compound	space group	case	method	remark	calculated band-gap energy [eV]	expt.
NaTlIn2ICl3	#6	-	DFT-HSE06	-	2.24	-
FeB-type TiSi	#62	-	SCAN	-	0.00	band gap 0 eV (metallic, no gap)
ramsdellite TiO2	-	+1.5% uniaxial strain along [010]	GFN1-xTB (tight binding)	-	1.96	TiO2 (TiO2(B)): band gap 3.0 eV (n-type)
Au2InBi2	#194	at 4 GPa	DFT-r2SCAN	-	0.00	-
Zr4Ti4CdAg3	#107	-	AM05	-	0.00	-
SrCaBi6	#38	-	rMS-RPBEl	-	0.00	-
NiAs-type AlAs	P63/mmc	+1% biaxial strain in the (0001) plane	r2SCAN+D3(BJ)	-	0.00	unstrained AlAs (zincblende, F-43m): band gap 2.13 eV (300 K)
BaFeSeO6	#5	spins parallel	GW (G₀W₀@r2SCAN)	doubtful	1.94	-
thortveitite (Sc2Si2O7)	C2/m	at 2.5 GPa	GLLB-SC	-	7.99	-
BaZrHf2O7	#5	on the lattice of BaZrTi2O7	DFT-HSE06	doubtful: two programs disagree under PBEsol	5.56	-
C7H7NO2Te4	P21/c	-	revM06	-	2.84	-
Ta3Nb2C5	#71	+0.75% biaxial strain in the (010) plane	DFT-HSE06	-	0.00	-
C6H18Cr2N12	R-3	-	PBEsol+DMFT	-	2.68	-
MgBe2Zn2S5	#160	R3m order with 20% unlike pairs	SCAN+rVV10	-	3.27	-
Hf2Nb2WC5	#160	+0.8% biaxial strain in the (0001) plane	vdW-DF-cx	-	0.00	-
CH3Cl	#14	at 4 GPa	HSE06+D3(BJ)	-	6.97	-
BaSrO4	#12	at 12 GPa	M11	-	9.42	-
Sr6AlGaO2	#139	-	DFT-HSE06	-	0.00	-
Ga3BP4	#121	at 12 GPa	M06-SX	-	1.69	-
FePd6Mn	#123	-	DFT-PBEsol	-	0.00	-
GeSiO4	#65	-	QSGW	-	7.37	-
Li2SrGeSe4	I-42m	at 1 GPa	DFT-HSE06	-	2.24	-
rutile MgF2	-	+3% biaxial strain in the (110) plane, other dimensions held	QSGW	-	13.39	unstrained MgF2 (P42/mnm): band gap 12.4 eV (reflectance)
Sb4SeTe5	#44	at 3 GPa	DFT-HSE06	-	0.00	-